{"formula": "(1 0 0) TaSiAs surface", "sg": "#129", "case": "7.0 Å film", "xc": "LDA", "remark": "doubtful: it includes the strain energy of another functional's geometry", "surface energy σ [J/m2]": 2.24}
{"formula": "boron nitride", "sg": "#187", "case": "nanosheet, 1 layer", "xc": "PBEsol", "computed band-gap energy [eV]": 4.55, "experiment": "BN (P-6m2): optical gap = 5.83 eV (film, 1 layer, UV-vis absorption)"}
{"formula": "HfZrSi2", "sg": "Pmc21", "case": "(010) surface, 15.7 Å film", "xc": "r2SCAN", "density of electronic states g(E) within roughly 0.2 eV on either side of the Fermi level [states/eV per atom]": 0.526}
{"formula": "(1 0 0) Ga₃PAsSb surface", "sg": "#44", "case": "4.0 Å film", "xc": "PBE", "computed direct gap Eg,dir [eV]": 0.889}
{"formula": "(1 0 0) Si₃CGe₂ surface", "sg": "#44", "case": "5.4 Å film", "xc": "PBEsol", "density of electronic states g(E) within roughly 0.2 eV on either side of the Fermi level [states/eV per atom]": 0.391}
{"formula": "(1 0 0) ordered GaP₀.₅As₀.₅ surface", "sg": "#31", "case": "5.9 Å film", "xc": "PBE", "average distance from each atom to its closest neighbor [angstrom]": 2.385, "geometric slab thickness excluding atomic radii [angstrom]": 4.505, "min. internuclear distance [angstrom]": 2.329}
{"formula": "Si₂GeN₄", "sg": "#11", "case": "S replacing N (SN) (site 2 of 4), 1 in 16", "xc": "PBE+D3", "remark": "doubtful: it includes the strain energy of another functional's geometry", "substitution energy [eV]": 4.21}
{"formula": "indium", "case": "(001)-oriented film, about 13 Å thick, with Ag for the outermost In", "xc": "LDA", "remark": "doubtful", "WF [eV]": 4.55}
{"formula": "RbCu4S3", "sg": "P4/mmm", "case": "La substituting for Rb, 1 in 4", "xc": "PBE", "a [angstrom]": 3.892, "length of lattice vector c [angstrom]": 9.238, "average distance from the impurity site to the 20 nearest atoms [angstrom]": 3.559, "ΔV/V (per-atom volumes) [%]": -5.561}
{"formula": "ordered Ba₀.₅Sr₀.₅RuO₃", "sg": "#38", "xc": "PBE", "density of electronic states g(E) within roughly 0.4 eV on either side of the Fermi level [states/eV per atom]": 0.616}
{"formula": "ordered Zn₀.₇₅Cd₀.₂₅Se₀.₅S₀.₂₅Te₀.₂₅", "sg": "#25", "xc": "PBEsol+D3(BJ)", "remark": "doubtful: it includes the strain energy of another functional's geometry", "formation energy per atom [eV/atom]": -0.54}
{"formula": "ordered Mg₀.₅Zn₀.₅Se", "sg": "#156", "xc": "HSE06", "computed band-gap energy [eV]": 2.78}
{"formula": "GaAl4Sb5", "sg": "Imm2", "case": "(100) surface, 8.7 Å film", "xc": "HSE06+D3(BJ)", "computed band-gap energy [eV]": 1.27, "experiment": "Al0.8Ga0.2Sb (alloy, F-43m): band gap = 1.49 eV (300 K, cast ingot, p-type 8.6e17 to 2.8e18 cm-3, optical)"}
{"formula": "(0001) hcp lithium metal surface", "sg": "#194", "case": "10.0 Å film", "xc": "r2SCAN", "WF [eV]": 3.36, "experiment": "Li (phase not stated): work function = 2.9 eV (relatively uncertain value, field emission)"}
{"formula": "(0 0 1) orthorhombic platinum monogermanide surface", "case": "12.2 Å film", "xc": "LDA", "density of electronic states g(E) within roughly 0.2 eV on either side of the Fermi level [states/eV per atom]": 0.363}
{"formula": "ordered Rb₀.₅Na₀.₅HO", "sg": "#6", "case": "Cs replacing Rb (CsRb), 1 in 6", "xc": "PBE", "substitution energy [eV]": 0.08}